ordered Ge1.5Si1.5N4 (space group R3, rhombohedral), ε = -3.6% along [0001], all other strain components zero / DFT (PBEsol) (remark: doubtful) / orientationally averaged effective hole mass (harmonic average) 1.284 m_e / strain energy Es 20.93 meV atom⁻¹
AuSbS2 (space group C2/c, monoclinic) / DFT (PBE) / V/N 30 A^3/atom
Ca2Br3Cl (space group Pm), +1.2% uniaxial strain along [001] / DFT (PBEsol) (remark: doubtful) / orientationally averaged effective hole mass (harmonic average) 1.543 m_e
lithium copper phosphide LiCu2P2 (space group I4/mmm, tetragonal) / DFT-LDA / N(E) within ~0.2 eV of EF 0.182 states/eV per atom
lanthanum manganese iron silicide La4MnFe3Si4 (space group P-4m2, tetragonal), +1.5% isotropic strain within the (110) plane / DFT (PBEsol) / N(E) within ~0.4 eV of EF 0.940 states/eV per atom / spin polarisation in the vicinity of the Fermi level -18.73 % / largest local spin magnetic moment μ_spin 1.342 Bohr magnetons / strain energy Es 3.990 meV atom⁻¹ / mean in-plane stress σ∥ (positive = tensile) 2.143 GPa
CdSn3O4, sheet, -2% uniaxial strain in its plane, at right angles to a shortest lattice vector / HSE06@PBE / computed minimum direct energy gap 2.525 eV
scandium indium gallium nitride ScIn2GaN4 (space group Cm, monoclinic), at a pressure of 2.5 GPa / DFT (PBEsol) / distance from Sc to its farthest first-shell neighbor 2.122 Å / change in cell volume -1.618 %
hexagonal La2O3 (space group P-3m1, trigonal), at a pressure of 6 GPa / DFT (PBEsol) / unit-cell edge length a 3.875 Å / unit cell dimension c 5.846 Å / crystal density 7.115 g cm⁻³ / mean nearest-neighbour distance 2.391 Å / minimum first-shell distance around La 2.328 Å / distance from La to its farthest first-shell neighbor 2.645 Å [measured: La2O3 (D5_2 type, P-3m1) at ambient pressure: a = 3.94, c = 6.14 Å; La2O3 (P-3m1) at ambient pressure: density 6.51 g/cm³ (approximate)]
In3PAsSb (space group P3m1, trigonal), +4.5% shear, axes [1-100] and [0001] / DFT-LDA / strain energy Es 3.999 meV atom⁻¹ / τ 0.989 GPa
lithium tantalum oxide LiTaO3 (space group R-3c, rhombohedral), +4.5% isotropic strain within the (0001) plane / HSE06@PBE / computed band gap 4.8 eV [measured: unstrained LiTaO3 (R3c): band gap 4.7 eV]
GeSb2Se4, 2D sheet / DFT-LDA (remark: doubtful: it includes the strain energy of another functional's geometry) / formation energy -0.2 eV atom⁻¹
LiBiO2 (space group R-3m) / DFT (PBE) / computed band gap 1.2 eV
rock-salt SnS (space group Fm-3m) / SevenNet-l3i5 (machine-learned potential) / Hill-averaged shear modulus GH 21.99 GPa / isotropic Young's modulus in the Voigt–Reuss–Hill (VRH) scheme 58.58 GPa / elastic modulus C11 123.3 GPa / elastic modulus C12 25.55 GPa / elastic modulus C44 12.02 GPa / Voigt-Reuss-Hill Poisson ratio ν_VRH 0.332 [measured: SnS (Pnma): shear modulus 23.11 GPa (polycrystal, 97% dense, ultrasonic speeds), Young's modulus 39.6 GPa (ultrasonic pulse echo), Poisson's ratio 0.37 (ultrasonic pulse echo)]
potassium niobium oxide KNbO3 (space group Pm-3m, cubic), +2.25% shear, axes [001] and [110] / DFT (PBEsol) / strain energy Es 1.896 meV atom⁻¹ / τ 2.127 GPa
ScPS2Te2 (space group C2, monoclinic) / PBE+D3(BJ) / ⟨dNN⟩ (Sc site, 2-fold coordination) 2.504 Å
Sc3InN4 (space group C2/m), C2/m order with 42% unlike pairs / PET-MAD-S 1.6+D3(BJ) (machine-learned potential) / E_rel (reference: C2/m ordering, 46% unlike pairs) -6.120 meV atom⁻¹
grattarolaite (Fe3PO7), -2.4% isotropic strain within the (0001) plane / DFT (PBE) (remark: not the ground state) / lattice strain perpendicular to the (0001) planes 2.348 %
GaBN2 (space group P-6m2, hexagonal) / DFT (PBEsol) / conduction-band effective mass 0.72 m_e
Re2S3Se, sheet / WC / N(E) within ~0.2 eV of EF 0.281 states/eV per atom
zinc-blende GaN (space group F-43m) / PBEsol+D3 / V/N 12 A^3/atom [measured: GaN (P63mc): volume 11.52 Å³/atom (diffraction)]
ordered Ge0.125Si0.875 (space group Cm, monoclinic) / GFN1-xTB (tight binding) / V/N 22 A^3/atom
In3Ga2N2As3 (space group R3m, rhombohedral) / revPBE+D3(BJ) / N(E) within ~0.2 eV of EF 0.160 states/eV per atom
hexagonal close-packed Zr / EAM (force field) / V/N 23 A^3/atom [measured: volume 23.28 Å³/atom (diffraction)]
mercury platinum fluoride HgPtF6 (space group R-3m, rhombohedral) / DFT (PBEsol) (remark: doubtful) / computed minimum direct energy gap 1.604 eV
indium gallium aluminum phosphide In4GaAlP6 (space group Cm, monoclinic) / DFT (PBEsol) / formation energy -0.3 eV atom⁻¹
indium aluminum oxide InAlO3 (space group P6_3/mmc, hexagonal) / SevenNet-0 (machine-learned potential) / V/N 11 A^3/atom
hafnium titanium oxide Hf2TiO6 (space group Immm, orthorhombic) / MACE-MPA-0 (machine-learned potential) / V/N 10 A^3/atom
ReO3-type WO3 / DFT (PBEsol) / softest optical mode frequency at q = 0 (negative if unstable) -270.8 cm-1
MnFeAs (space group P4/nmm), +1% biaxial strain in the (001) plane / PET-OMat-S (machine-learned potential) / strain energy Es 1.340 meV atom⁻¹ / mean in-plane stress σ∥ (positive = tensile) 1.587 GPa
ThCr2Si2-type SrPd2Sb2, +1.5% isotropic strain within the (001) plane / PET-MAD-S 1.6 (machine-learned potential) / V/N 24 A^3/atom
Cu3S2Se (space group P-6m2), +2.4% uniaxial strain along [0001] / DFT-LDA / V/N 17 A^3/atom
ordered Sn0.5Ge0.5Te (space group C2/m, monoclinic), +1.5% isotropic strain within the (100) plane / DFT (PBE) / V/N 31 A^3/atom